DFT results

MACE-MPA-0 (machine-learned potential) predicts that NbTi3O8 (space group Pmm2) has a mean atomic volume of 18.1 Å3/atom. LDA predicts that monoclinic ordered Sn0.5625Si0.4375 (space group Cm, #8) (+2.4% biaxial strain parallel to (001)) has a mean atomic volume of 27.3 Å3/atom. PET-MAD-S 1.6 (machine-learned potential) gives WSe3 (space group Pm-3m) a mean atomic volume of 29.2 Å3/atom. PET-OMAD-S (machine-learned potential) predicts that orthorhombic TiO2 (space group C222_1, #20) has a mean atomic volume of 24.1 Å3/atom. Experimentally, TiO2 (P42/mnm) has a volume of 10.38 Å³/atom (diffraction). PBE predicts that tetragonal ordered Cd0.5Hg0.5O (space group P4/mmm, #123) has a mean atomic volume of 14.3 Å3/atom. Experimentally, Cd0.5Hg0.5O (C2/m) has a volume of 15.04 Å³/atom (diffraction). r2SCAN gives Sn2BiTaO6 (space group R-3) a mean atomic volume of 14.7 Å3/atom. LDA predicts that trigonal PbSnCO (space group P3m1, #156) has a mean atomic volume of 18.7 Å3/atom. SevenNet-l3i5 (machine-learned potential) gives tetragonal LiCu2Al2 (space group P4/nmm, #129) a mean atomic volume of 15.8 Å3/atom. r2SCAN predicts that In2Ge2O7 (space group Fd-3m) (+1.2% biaxial strain in the (001) plane) has a mean atomic volume of 10.7 Å3/atom. As measured, unstrained In2Ge2O7 (C2/m) has a volume of 12.54 Å³/atom (diffraction). GFN1-xTB (tight binding) gives trigonal ordered AlP0.5As0.5 (space group P3m1, #156) (-2% biaxial strain parallel to (0001)) a mean atomic volume of 20.9 Å3/atom. PET-MAD-S 1.6 (machine-learned potential) gives trigonal Al6N5P (space group P3m1, #156) a mean atomic volume of 11.7 Å3/atom. PBEsol predicts that trigonal HfZrTiN3 (space group P3m1, #156) (+1.6% [11-20] uniaxial strain) has a mean atomic volume of 10.9 Å3/atom.